ErNiAl (P-62m): calculated and measured properties

### Lattice constant a
| source | value | notes |
|---|---|---|
| PBEsol | 6.905 Å | calculated |
| lab | 6.974 Å | ZrNiAl type |
| lab | 6.97 Å | polycrystal, powder X-ray diffraction |

### Lattice constant c
| source | value | notes |
|---|---|---|
| PBEsol | 3.757 Å | calculated |
| lab | 3.801 Å | 296 K, X-ray diffraction |
| lab | 3.8 Å | polycrystal, powder X-ray diffraction |

### Net moment
| source | value | notes |
|---|---|---|
| PBEsol | 0.853 μB/atom | calculated |
| HSE06 | 1.048 μB/atom | calculated |
| BEEF-vdW | 0.853 μB/atom | calculated |
| HSE03 | 1.045 μB/atom | calculated |
| TASK | 0.984 μB/atom | calculated |
| lab | 2.47 μB | saturation moment per atom, Fe2P type, extrapolated from fields up to 20 kOe |